Cu3NbSe4 (I-42m, tetragonal) / HSE06 / calculated least direct gap: 1.91 eV [lab value: Cu3NbSe4 (P-43m): smallest direct gap 2.45 eV (powder, optical absorption)]
MgAu2O4 (I41/a) / HSE06 / calculated least direct gap: 2.94 eV
FeCl3 (C2/c, monoclinic) / r2SCAN+rVV10 / calculated least direct gap: 1.69 eV
CuHg2InSe4 (Cm, monoclinic) / HSE06 / calculated least direct gap: 0.24 eV